Computed values

Task: estimate the MACE-MPA-0 (machine-learned potential) result for δ-niobium nitride (in the unit cell of HfN).
Answer: polycrystalline longitudinal elastic wave velocity vl 6.284 km/s, shear sound speed (polycrystalline) 2.675 km/s and θD^el 397.2 K
Experimentally, unstrained NbN (Fm-3m) has a Debye temperature of 363 K (calorimetric, heat capacity). Experimentally, unstrained NbN (hexagonal epsilon-NbN, P63/mmc) has a longitudinal speed of sound of 8.77 km/s (ceramic, 300 K, ultrasonic interferometry) and a transverse speed of sound of 4.91 km/s (ceramic, 300 K, ultrasonic interferometry).

Q: What does SCAN give for GaK3P2 (C2/c)?
A: The conduction-band effective mass is 0.35 m0.